First-principles data

In experiments on Na3NbO4 (C2/m), the volume is 12.25 Å³/atom (300 K, diffraction). We ran DFT-HSE06 on Na<sub>3</sub>NbO<sub>4</sub> (sodium orthoniobate) [C2/m] and found that its volume is 12 Å³/atom.

When the (131) surface of Sc3AsTe2 [C2/m] is calculated with r2SCAN+rVV10, the surface energy is 0.7 J/m2.

When spinel Cu<sub>2</sub>GeO<sub>4</sub> is calculated with Boltzmann equation in r2SCAN+U (remark: without scattering by spins), the ratio of the best direction's lattice thermal conductivity to the worst's at 300 K by the Boltzmann equation in r2SCAN+U is 3.83, the lattice thermal conductivity in its worst direction at 300 K by the Boltzmann equation in r2SCAN+U is 6.60 W/(m K), the mean lattice thermal conductivity at 300 K by the Boltzmann equation in r2SCAN+U is 19.07 W/(m K) and the mean lattice thermal conductivity in r2SCAN+U at 300 K in grains of 20 nm is 6.53 W/(m K).

We ran DFT-r2SCAN on NiRh<sub>3</sub> [P6<sub>3</sub>/mmc] and found that its energy of formation is 0.0 eV/atom.